{"compound": "rhombohedral CsGeI3", "space_group": "R3m", "method": "r2SCAN+rVV10, corrected for spin-orbit coupling", "energy of formation [eV per atom]": -0.92}
{"compound": "AlB2-type TaB2", "space_group": "P6/mmm", "method": "optB88-vdW", "elastic constant C33 [GPa]": 416, "elastic constant C44 [GPa]": 195, "elastic constant C66 [GPa]": 220}
{"compound": "rhombohedral Bi2MnTe4", "space_group": "R-3m", "method": "PBEsol", "remark": "in its own antiferromagnetic order", "net moment [μB per atom]": 0.00}
{"compound": "orthorhombic Cs2ZnGe3Te8", "space_group": "P212121", "experimental value": "volume = 35.86 Å³/atom (293 K, diffraction)", "method": "PBE", "volume [Å³ per atom]": 39.9}
{"compound": "empressite (AgTe)", "experimental value": "a = 20.1, b = 8.882, c = 4.614 Å (diffraction, on the paper's own axes)", "method": "PBE+D3", "lattice constant a [Å]": 19.960, "lattice constant b [Å]": 8.830, "lattice constant c [Å]": 4.486}
{"compound": "monoclinic WO2", "space_group": "P21/c", "method": "r2SCAN+rVV10", "spin moment of W [μB]": 0.00}
{"compound": "triclinic Na2Be4(B2O5)(BO3)2", "space_group": "P1", "method": "PBEsol", "volume [Å³ per atom]": 9.7}
{"compound": "zircon LuVO4", "method": "r2SCAN", "remark": "the highest of several in any direction", "LO phonon at Γ [cm⁻¹]": 972}
{"compound": "monoclinic Ca4GdO(BO3)3", "space_group": "Cm", "method": "vdW-DF-cx", "bulk modulus [GPa]": 104}
{"compound": "hexagonal FeGe", "space_group": "P6/mmm", "experimental value": "ordered moment = 1.67 μB (hexagonal, for Fe, 4.2 K)", "method": "r2SCAN+D4", "spin moment of Fe [μB]": 2.30}
{"compound": "orthorhombic Ba2BiFeS5", "space_group": "Pnma", "experimental value": "a = 12.121, b = 8.913, c = 8.837 Å (293 K, diffraction, on the paper's own axes)", "method": "HSE06+D3", "lattice constant a [Å]": 11.950, "lattice constant b [Å]": 8.839, "lattice constant c [Å]": 8.633}
{"compound": "B2 RhAl", "experimental value": "formation enthalpy = -212.7 kJ/mol (powder, direct synthesis calorimetry)", "method": "HSEsol", "energy of formation [eV per atom]": -1.37}
{"compound": "NdTe2", "space_group": "P4/nmm", "experimental value": "volume = 29.30 Å³/atom (diffraction)", "method": "revTPSS", "volume [Å³ per atom]": 30.3}
{"compound": "tetragonal Be4B", "space_group": "P4/nmm", "experimental value": "a = 3.38, c = 7.06 Å (295 K)", "method": "vdW-DF-cx", "lattice constant a [Å]": 3.358, "lattice constant c [Å]": 7.035}
{"compound": "full-Heusler Ni2VSn", "experimental value": "a = 6.035 Å (diffraction)", "method": "vdW-DF3-opt2", "lattice constant a [Å]": 6.006}
{"compound": "hcp Re", "experimental value": "longitudinal speed of sound = 5360 m/s, or 5.36 km/s (hcp, 293 K), transverse speed of sound = 2.89 km/s (ultrasonic), Debye temperature = 430 K (calorimetric, low-temperature limit)", "method": "vdW-DF-cx", "longitudinal speed of sound [km/s]": 5.48, "transverse speed of sound [km/s]": 2.95, "Debye temperature [K]": 401}
{"compound": "tetragonal TiBe12", "space_group": "I4/mmm", "method": "vdW-DF-cx", "volume [Å³ per atom]": 8.6}
{"compound": "millerite (NiS)", "experimental value": "NiS (NiAs type, P63/mmc): ordered moment = 1.7 μB (for Ni, low-temperature phase, approximate)", "method": "r2SCANh", "spin moment of Ni [μB]": 1.08}
{"compound": "monoclinic Zn2Te3O8", "space_group": "C2/c", "method": "RPBE", "remark": "it relaxed far from the starting structure", "electronic permittivity": 3.49}
{"compound": "orthorhombic Rb2CuVS4", "space_group": "Fddd", "method": "B3LYP", "calculated band gap [eV]": 2.69}
{"compound": "hexagonal YAlO3", "space_group": "P63/mmc", "experimental value": "a = 3.678, c = 10.52 Å (hexagonal)", "method": "HSE06", "lattice constant a [Å]": 3.452, "lattice constant c [Å]": 11.334}
{"compound": "Ca5(PO4)3F", "space_group": "P63/m", "experimental value": "shear modulus = 46.4 GPa (fluorapatite, mineral, ultrasonic), Young's modulus = 120 GPa (single crystal), Poisson's ratio = 0.27 (fluorapatite), C11 = 143.4 GPa (fluorapatite, sonic velocity), C12 = 44.5 GPa (fluorapatite, single crystal, 298 K, natural crystal, ultrasonic pulse superposition), C13 = 57.5 GPa (fluorapatite, single crystal, 298 K)", "method": "r2SCAN+D4", "isotropic shear modulus [GPa]": 45.1, "isotropic Young's modulus [GPa]": 117, "isotropic Poisson's ratio": 0.300, "elastic constant C11 [GPa]": 157, "elastic constant C12 [GPa]": 51.7, "elastic constant C13 [GPa]": 67.9}
{"compound": "monoclinic K2Si2O5", "space_group": "Cc", "experimental value": "volume = 15.15 Å³/atom (150 K, diffraction)", "method": "r2SCAN0", "volume [Å³ per atom]": 15.2}
{"compound": "FeAl", "space_group": "Pm-3m", "experimental value": "volume = 12.32 Å³/atom (diffraction)", "method": "PBE0", "volume [Å³ per atom]": 13.4}